| crystal | space group | case | method | theoretical band gap [eV] | experiment |
|---|---|---|---|---|---|
| Y3CuZn2 (101) surface | P4/mmm | 9.9 Å thick layer | HSE06 | 0.00 | - |
| Fe5Ir (100) surface | Cmmm | 8.1 Å thick layer | HISS | 0.00 | - |
| Ca2BiF | P21/c | - | HISS | 1.75 | - |
| BaMgAsH (11-20) surface | P3m1 | 6.8 Å thick layer | PBEsol | 1.33 | - |
| Ba2Cu3O5 | Cmmm | (100) surface, 4.0 Å film | r²SCAN | 0.00 | - |
| AuCu | R-3m | - | PBEsol+D3(BJ) | 0.00 | - |
| LaCoNiAs2 (100) surface | I-4m2 | 8.1 Å thick layer | PBEsol | 0.00 | - |
| SnS | I4/m | - | HSE06 | 1.79 | SnS (alpha-SnS, orthorhombic Pnma): band gap = 1.05 eV |
| In3Ga2P2Sb3 (11-20) surface | R3m | 6.5 Å thick layer | HISS+SOC | 0.92 | - |
| TiTa2 | I4/mmm | - | HSE06 | 0.00 | - |
| Heusler TiPd2In (110) surface | - | 6.7 Å thick layer | HSE06 | 0.00 | - |
| MgY4Zn2Al | R-3m | (10-10) surface, 4.4 Å film | HSE06 | 0.00 | - |
| Sr2CaO3 | P-3m1 | (10-10) surface, 6.1 Å film | HLE16 | 1.98 | - |
| KLiSe | P4/nmm | - | HSE06 | 3.67 | - |
| MnNiF6 | R-3 | - | HSE06 | 3.55 | - |
| TaNbWMo3 (001) surface | P21/m | 8.5 Å thick layer | r2SCAN+SOC | 0.00 | - |
| alpha-quartz GeO2 | P3121 | - | DD-RSH-CAM | 7.95 | band gap = 6.6 eV (hexagonal, quartz type) |
| HfTaSi | Fmmm | - | r²SCAN | 0.00 | - |
| TaMo2SeS5 | Cm | - | rev-vdW-DF2 | 0.00 | - |
| Pb4GeTe5 | I4 | (110) surface, 14.2 Å film | HSE06 | 1.59 | - |
| Ti2TaMo6 | C2/m | (001) surface, 8.2 Å film | HISS | 0.00 | - |
| HfCu2In (110) surface | Fm-3m | 8.9 Å thick layer | HSE06 | 0.00 | - |
| RbTl3Ta2S2Br10 | Pmm2 | - | r²SCAN | 1.92 | - |
| HfTa3C2As2 (11-20) surface | P3m1 | 8.3 Å thick layer | rev-vdW-DF2 | 0.00 | - |
| Ti4Rh4AsP3 | P-43m | - | DD-RSH-CAM | 1.56 | - |
| Cr3CoTe4Br4 | P1 | - | HSE06 | 0.34 | - |
| FePt3Ga (001) surface | C2/c | 4.4 Å thick layer | PBEsol+DMFT | 0.00 | - |
| AlGaS2F2 | Pm | - | rVV10 | 3.12 | - |
| YCuP | I41md | - | WC | 0.00 | - |
| U2Co2Sn (100) surface | P4/mbm | 7.2 Å thick layer | LDA | 0.00 | - |
| VPd6Cu5 | Cmmm | - | r²SCAN | 0.00 | - |
| La2FeCoCGe2 (010) surface | Cm | 6.0 Å thick layer | LDA | 0.00 | - |